Simulation summary

Calculations on Cu4AlGa3O8 (P1) with DFT (r2SCAN) yield a conduction-band effective mass of 0.61 m₀.
With PET-MAD-S 1.6 (machine-learned potential), we obtain for Sr3Hg2Sn2 (Immm) a V/N of 33 Å^3/atom.
With DFT (r2SCAN), we obtain for C15 HfW2 (Fd-3m) an average DOS within approximately ±0.2 eV of the Fermi level of 0.366 states/eV per atom, a G_VRH of 103.3 GPa, a Young's modulus (Voigt–Reuss–Hill average) of 270.3 GPa, an elastic constant C11 of 353.7 GPa, an elastic constant C12 of 175.9 GPa and an elastic constant C44 of 114.2 GPa.
With DFT (r2SCAN), we obtain for CoGe2 (Cmce) (-1% uniaxial strain along [100]) a V/N of 14 Å^3/atom.
With MACE-MPA-0 (machine-learned potential), we obtain for FePd2 (Pnma) an enthalpy of formation of -0.1 eV per atom.
With GLLB-SC, we obtain for CH4N2O (P4/nmm) a theoretical lowest direct band-gap energy E_dir of 8.787 eV.
Calculations on Nb3Ru6Ti2Al (Immm) with rev-vdW-DF2 (remark: doubtful: the average over energy may be far from the value at the Fermi level itself, and can even change the other way) yield an average DOS within approximately ±0.4 eV of the Fermi level of 0.854 states/eV per atom.
Calculations on CuZr2Sb3 (P-4m2) (+2% biaxial strain in the (001) plane, other dimensions held) with DFT-PBEsol yield a mean NN distance of 2.905 Å, a minimum distance from Zr to its nearest neighbors of 2.959 Å and a longest center-to-vertex distance in the Zr coordination polyhedron of 3.095 Å.
Calculations on Nb4W5 (I4/mmm) with DFT (r2SCAN) yield a theoretical bandgap energy of 0.0 eV.
Calculations on Zr3TiNb2Ge4 (Amm2) with hybrid DFT (HSE06) yield a theoretical bandgap energy of 0.0 eV.
Calculations on Ta2Hf5 (C2/m) (on the lattice of Ta2Nb5) with mBEEF yield an average DOS within approximately ±0.2 eV of the Fermi level of 1.144 states/eV per atom.
With r²SCAN+D3(BJ), we obtain for C8H8O2Se2 (P-1) (remark: doubtful) a harmonic mean of the directional hole effective masses of 3.360 m₀.
Calculations on MgCdCoAs2O8 (P1) (+1.6% biaxial strain in the (001) plane) with DFT-PBEsol yield a V/N of 13 Å^3/atom.
Calculations on MoCo (Pm-3m) (on the lattice of TiCo) with EAM (force field) yield a G_VRH of 74.57 GPa, a Young's modulus (Voigt–Reuss–Hill average) of 196.0 GPa, an elastic constant C11 of 254.0 GPa, an elastic constant C12 of 136.7 GPa, an elastic constant C44 of 87.54 GPa and a Voigt-Reuss-Hill Poisson ratio ν_VRH of 0.314.
With DFT (r2SCAN), we obtain for Mo2RhCo (P4/mmm) a V/N of 14 Å^3/atom.
Calculations on NbRh (P2/m) with DFT (LDA) yield an average DOS within approximately ±0.2 eV of the Fermi level of 1.023 states/eV per atom.
Calculations on GeSe (P63/mmc) (+2.4% biaxial strain in the (10-10) plane) with DFT (LDA) yield a V/N of 22 Å^3/atom. In experiments on unstrained GeSe (Pnma), the volume is 22.57 Å³/atom (diffraction).
With hybrid DFT (HSE06), we obtain for LaPtSbO6 (P-31c) an enthalpy of formation of -1.9 eV per atom.
Calculations on Ca2ScNbO6 (Fm-3m) with GW (G₀W₀@r²SCAN) yield a theoretical lowest direct band-gap energy E_dir of 4.662 eV.
Calculations on Hg6TeS5 (P31m) with WC (remark: doubtful: it includes the strain energy of another functional's geometry) yield an enthalpy of formation of -0.2 eV per atom.
With HSE06+D3(BJ), we obtain for C14H12O8S4 (P-1) a theoretical bandgap energy of 1.6 eV.
Calculations on Y2FeO4 (I4/mmm) with DFT (r2SCAN) yield a V/N of 12 Å^3/atom.
Calculations on AgNiI4 (C2) with WC yield a maximum atom-resolved spin moment of 1.143 μB.
Calculations on TiV2C2 (Immm) with hybrid DFT (HSE06) yield an average DOS within approximately ±0.2 eV of the Fermi level of 0.250 states/eV per atom.
With DFT (r2SCAN), we obtain for CrAuTe4 (P2/m) a magnetic moment per atom of 0.0 μB per atom.
Calculations on Zr4Ru2NiGa (R-3m) (-0.8% uniaxial strain along [0001]) with DFT (r2SCAN) yield a lattice constant a of 4.644 Å, a c lattice constant of 22.50 Å, a ρ_calc of 8.246 g/cm³, a mean NN distance of 2.757 Å, a minimum distance from Ga to its nearest neighbors of 2.872 Å and a longest center-to-vertex distance in the Ga coordination polyhedron of 3.252 Å.
With hybrid DFT (HSE06), we obtain for Al4SiO8 (C2/m) a theoretical lowest direct band-gap energy E_dir of 6.697 eV. Experiment gives Al4SiO8 (mullite, Pbam) a band gap of 7.7 eV (single crystal, 2:1-mullite).
Calculations on Cs2SiH6 (Fm-3m) with hybrid DFT (HSE06) yield a bulk modulus of 16 GPa.
Calculations on HfTi3O8 (Cm) (-2% biaxial strain in the (001) plane) with DFT (r2SCAN) yield a V/N of 12 Å^3/atom.
With DFT (r2SCAN), we obtain for LiBa2PtO6 (P4/mmm) (P4/mmm order with 33% unlike pairs) a theoretical bandgap energy of 0.0 eV.
Calculations on NbSi (P63/mmc) with DFT (r2SCAN) yield an enthalpy of formation of -0.3 eV per atom.
With rev-vdW-DF2, we obtain for TiSe2 (R-3m) a theoretical bandgap energy of 0.0 eV. Experiment gives TiSe2 (P-3m1) a band gap of 0.07 eV.